Calculated properties

Q: What does PBE+D3(BJ) give for chalcopyrite InGaSb₂?
A: The volume is 32 Å³/atom.

Task: estimate the SevenNet-0 (machine-learned potential) result for delafossite CuInO₂ [R3̄m].
Answer: volume 14 Å³/atom
Experimentally, it has a volume of 13.60 Å³/atom (diffraction).

Task: estimate the MACE-MPA-0 (machine-learned potential) result for monoclinic CoGe [C2/m].
Answer: volume 13 Å³/atom

Task: estimate the PBEsol result for HfTaTi2Ge4Si4 [C222].
Answer: volume 15 Å³/atom

Q: What does PBEsol give for YSc₃Si₆N₈O₆ [Cm]?
A: The volume is 11 Å³/atom.

Q: What does revPBE+D3(BJ) give for CsKAgSbCl6 [F-43m]?
A: The volume is 31 Å³/atom.

Q: What does SevenNet-l3i5 (machine-learned potential) give for Y2In2AlN5 [Imm2]?
A: The volume is 13 Å³/atom.

Task: estimate the r2SCAN+D3(BJ) result for HfTiS₄ [P3̄m1].
Answer: volume 21 Å³/atom

Q: What does PBEsol give for wurtzite AlAs [P63mc]?
A: The volume is 23 Å³/atom.
In experiments on AlAs (F-43m), the volume is 22.67 Å³/atom (diffraction).

Q: What does PBE give for Ge₄CSi₃ [P3m1]?
A: The volume is 19 Å³/atom.

Q: What does LDA give for rutile ZnF₂ [P4₂/mnm]?
A: The volume is 11 Å³/atom.
When it is measured, the volume is 11.56 Å³/atom (293 K, diffraction).

Task: estimate the LDA result for SnSi₃ [P4̄m2].
Answer: volume 23 Å³/atom

Task: estimate the PBE+D3(BJ) result for Tl₃Ga₃Se₅Te [Cm].
Answer: volume 28 Å³/atom

Q: What does PET-MAD-S 1.6 (machine-learned potential) give for AuAg₃ [P6₃/mmc]?
A: The volume is 18 Å³/atom.

Q: What does Stillinger-Weber (force field) give for Cd2Zn2TeSe3 [Fmm2]?
A: The volume is 27 Å³/atom.

Q: What does r2SCAN give for Al₃InGa₂P₂Sb₄ [C2]?
A: The volume is 27 Å³/atom.